Calculated properties

- monoclinic Ti₄CN₃ (space group C2/m): a Pourbaix diagram (r2SCAN, with tabulated energies of ions and oxides) fraction of atoms, not counting oxygen and hydrogen, that pass into solution or the gas phase at pH 0 and a potential of 0 V 100 %, volume ratio of oxygen-containing solid products to the parent phase at pH 0 and 0 V 0.0, aqueous decomposition free energy ΔG_pbx at 0 V and pH 0 1.29 eV atom⁻¹